| Formula | Symmetry | System | Functional | Remark | Result | expt. |
|---|---|---|---|---|---|---|
| hexagonal WV3C4 | P-6m2 | - | HSE | - | calculated Eg 0.00 eV | - |
| trigonal TiNbSnC | P-3m1 | - | LDA | - | volume 14.7 Å3/atom | - |
| tetragonal AgCuAl6 | P4/mmm | - | PET-MAD-S 1.6 (machine-learned potential) | - | incompressibility 97 GPa | - |
| zinc-blende indium mononitride | - | +2% uniaxial strain along [110] | LDA | - | elastic strain energy 2.637 meV atom⁻¹; uniaxial stress σ (positive in tension) 2.905 GPa | - |
| orthorhombic AcBr2I | Cmcm | +3% uniaxial strain along [010] | r²SCAN | - | static dielectric constant 9.6 | - |
| Y3NbN4 | Cmmm | - | r²SCAN | - | ρ 6.480 g cm⁻³; average nearest-neighbor distance ⟨dNN⟩ 2.313 Å; length of lattice vector a 6.737 Å; b-axis lattice constant 9.462 Å; unit-cell edge length c 3.342 Å; mean distance d_avg of the 6 nearest atoms from the Y site 2.405 Å | - |
| monoclinic Mg2PbSnTe4 | P2/m | - | HSE | doubtful: the gap is so narrow that the bands may be inverted | harmonic average of the effective mass of holes over crystal directions 0.275 m₀ | - |
| IrGe2 | Pnnm | - | GGA-PBEsol | - | Debye temperature ΘD from the average sound velocity 332.2 K | - |
| rhombohedral In2NAs | R3m | on the lattice of In2NP | HSE | - | calculated Eg 0.00 eV | - |
| monoclinic Mg4Se3Te | Cm | -0.5% uniaxial strain along [010] | LMBJ | - | calculated Eg 3.17 eV | - |
| trigonal Li2BaSrAs2 | P-3m1 | - | WC | - | harmonic average of the effective mass of holes over crystal directions 0.200 m₀ | - |
| trigonal YSc3In2N6 | P3m1 | +3% biaxial strain in the (10-10) plane | HSE | without LO-TO splitting | top zone-centre optical mode 630 1/cm | - |
| Cd5Se3Te2 | Imm2 | - | DD-r²SCANH+SOC | - | calculated Eg 1.44 eV | CdSe0.6Te0.4 (hexagonal, P63mc): band gap = 1.55 eV (film, optical absorption) |
| trigonal SrCa2N2 | P-3m1 | - | GGA-PBEsol | - | harmonic average of the effective mass of holes over crystal directions 1.430 m₀; Voigt–Reuss–Hill shear modulus 30.38 GPa; polycrystalline Young's modulus (Hill) 79.51 GPa; C11 127.1 GPa; C12 53.82 GPa | - |
| BeCd4SeTe4 | Imm2 | - | HSE | - | heat of formation -0.56 eV atom⁻¹ | - |
| CsKAg2O4 | C2 | - | r²SCAN | doubtful | CBM effective mass 1.85 m₀ | - |
| orthorhombic Ca2SnO4 (dicalcium stannate) | Pbam | at 3 GPa | HSE | - | calculated minimum direct energy gap 4.733 eV | Ca2SnO4 (Pbam) at ambient pressure: band gap = 5.05 eV |
| SnHf3CGe3 | P3m1 | on the lattice of SnPb3CGe3 | WC | - | density of electronic states g(E) within roughly 0.2 eV on either side of the Fermi level 0.280 states/eV per atom | - |
| Mg3N2 | P63/mmc | -2.25% biaxial strain in the (0001) plane, other dimensions held | HSE | - | calculated minimum direct energy gap 2.717 eV; elastic strain energy 13.43 meV atom⁻¹; half-trace of the in-plane stress tensor (compression negative) -8.103 GPa | unstrained Mg3N2 (anti-bixbyite, Ia-3): band gap = 2.8 eV |
| orthorhombic VPd | Pmma | - | rev-vdW-DF2 | without LO-TO splitting | top zone-centre optical mode 238 1/cm | - |
| ZrHf2TaN4 | P2/m | on the lattice of ZrTi2TaN4 | r²SCAN | - | average nearest-neighbor distance ⟨dNN⟩ 2.171 Å; mean distance d_avg of the 6 nearest atoms from the Hf site 2.173 Å | - |
| tetragonal plumbous oxide | - | -3% uniaxial strain along [001] | r²SCAN+rVV10 | - | length of lattice vector a 4.009 Å; ρ 9.532 g cm⁻³; average nearest-neighbor distance ⟨dNN⟩ 2.324 Å; minimum first-shell coordination distance d_min of O 2.324 Å; maximum first-shell O–neighbour separation r_max 2.324 Å; average transverse strain 0.436 % | unstrained PbO (tetragonal, P4/nmm): a = 3.976, c = 5.025 Å; unstrained PbO (α, P4/nmm): density = 9.13 g/cm³ |
| trigonal Y2ZrN3 | P-3m1 | - | r²SCAN+SOC | - | volume 13.6 Å3/atom | - |
| orthorhombic AuCu | Pmmn | - | r²SCAN+SOC | doubtful: it relaxed to a cell whose proportions differ from the given one's by over 8% | volume 14.6 Å3/atom | AuCu (P4/mmm): volume = 14.39 Å³/atom (diffraction) |